Calculations on a 2D sheet of NbWReS6 with LDA (VWN) yield a calculated minimum vertical band gap of 1.364 eV. Calculations on PdCd in P-6m2, #187 with DFT (PBEsol) yield a V/N of 16.6 Å³ per atom. Experiment gives PdCd (P4/mmm) a volume of 16.64 Å³/atom (diffraction). Calculations on a sheet of PtSe2 (+3% biaxial strain in its plane) with DFT (PBE) yield an ionization potential (IP) of 5.66 eV. Calculations on ordered Ti0.5Hf0.5O2 in Pnc2, #30 with HSEsol yield a calculated minimum vertical band gap of 4.804 eV. Calculations on Mn2CoNi in P2/m with SevenNet-l3i5 (machine-learned potential) yield a V/N of 10.5 Å³ per atom. Calculations on a 2D sheet of ZrSnSe4 with DFT (PBE) yield a density of states N(E) averaged over approximately E_F ± 0.2 eV of 0.200 states/eV per atom. With PBE+U, we obtain for V3O7F in Cmmm, #65 a unit-cell parameter a of 6.259 angstrom, a cell parameter along the b axis of 10.20 angstrom and a c-axis length of 3.648 angstrom. Calculations on Ta3VS10 in Amm2 with HSE06 hybrid DFT yield a calculated minimum vertical band gap of 1.091 eV.